Lattice constant a: calculated and measured

Sr2IrO4 (I4/mmm): calculated: r²SCAN 3.913 Å; PBEsol 3.907 Å; PBE 3.955 Å | expt.: 3.89 Å (K2MgF4 type)
Sr7Au3 (P63mc): calculated: r²SCAN 11.09 Å | expt.: 11.07 Å (diffraction)
Sm2Co7B3 (P6/mmm): calculated: PBE 5.09 Å | expt.: 5.109 Å (diffraction); 5.088 Å (298 K)
ZrW2 (Fd-3m): calculated: PBE 7.649 Å; PBEsol 7.579 Å; r²SCAN 7.636 Å | expt.: 7.6 Å (MgCu2 type); 7.621 Å (C15); 7.619 Å (MgCu2 type (C15))